Formula  Space group  System  Theory  Calculated bandgap energy [eV]  expt.
Rb₂CaSe₂O₈  R3̄m  -  revTPSS  3.94  -
intermetallic AlIn  Pmmn  -  HSE06  0.00  -
CaSrTi₂O₆ (calcium strontium titanium oxide)  I4̄2m  under 4 GPa pressure  r2SCAN  2.66  -
V₂AlN (vanadium aluminum nitride)  P6₃/mmc  -  PBEsol+DMFT  0.00  -
SiSn  P4122  -  r2SCAN  0.21  -
CmS₂  Fm3̄m  -  HSE06  0.00  -
intermetallic Nb₇Cu  I4/mmm  -  HSE06  0.00  -
Sn₃Ge₅Se₈  Cm  ordered Cm structure with 75% unlike-atom pairs  TASK  1.45  -
Hf₄CoNi₃Ge₄ (hafnium cobalt nickel germanide)  I4̄2m  -  r2SCAN  0.00  -
intermetallic Mn₂CoNi  Cmmm  -  LDA  0.00  -
MgSn2O3  C2/m  -3% biaxial strain in the (001) plane, other dimensions held  HSE06+D3  2.09  -
Zr5Ge3  P63/mcm  +2% biaxial strain in the (0001) plane  r2SCAN  0.00  unstrained Zr5Ge3 (P63/mcm): band gap = 0 eV (metallic, no gap)
WMo₂S₆ (tungsten molybdenum sulfide)  -  nanosheet, biaxially strained in plane by +3%  r2SCAN  0.97  -
C₁₀H₁₄FeN₄O₁₂  P1̄  -  B1WC  1.77  -
Na₃NiO₂ (sodium nickel oxide)  P4₂/mnm  alternating spin-up and spin-down (001) planes  WC  0.00  -
C₅FeO₅  C2/c  under 2 GPa pressure  HSE06+D3  4.77  -
intermetallic Sc₃Pd₂Cu  P3̄m1  fixed Sc₃Au₂Cu cell  HISS  0.00  -
PbSe (lead selenide)  Pm3̄m  under 6 GPa pressure  HSE06  0.00  PbSe (phase not stated) at ambient pressure: band gap = 0.26 eV (direct, at L point)
GeSn₃TeSe₃  Amm2  -  M06-SX  0.00  -
InAu₃O₆ (indium gold oxide)  P1̄  -  WC  0.89  -
intermetallic CoPt  P4/mmm  fixed RuPt cell  PBEsol  0.00  unstrained CoPt (phase not stated): band gap = 0 eV (metallic, no gap)
SiO₂  I4₁/amd  initial symmetry I41/amd  r2SCAN  6.51  SiO2 (phase not stated): band gap = 9.0 eV (300 K)
CePdAs₂ (cerium palladium arsenide)  P4/nmm  -  HSE06  0.00  -
intermetallic TiZnAl  P6₃/mmc  +1% [11̄00] uniaxial strain  HSE06  0.00  -
kyanite (Al₂SiO₅)  -  -  M05  9.17  band gap = 9.4 eV (kyanite, 300 K, normal-incidence specular reflectance)
SiP  P3̄m1  -  HSE06+D3(BJ)  0.78  SiP (Cmc21): band gap = 1.71 eV
ScInAlN₃ (scandium indium aluminum nitride)  P3m1  [0001] axis strained by +2.4%, remaining dimensions unchanged  r2SCAN  1.21  -
WNb₂S₄Se₂  P3m1  -  mBEEF  0.00  -
TiPdNi₂Ge₂ (titanium palladium nickel germanide)  P4mm  -  HSE06  0.00  -
full-Heusler FeCo₂In  -  -  HSE06  0.00  -
intermetallic LiSc₄Ir₂  R3̄m  -  rVV10  0.00  -
C₆H₁₄N₄O₆  P2₁/c  -  r²SCANh  4.43  -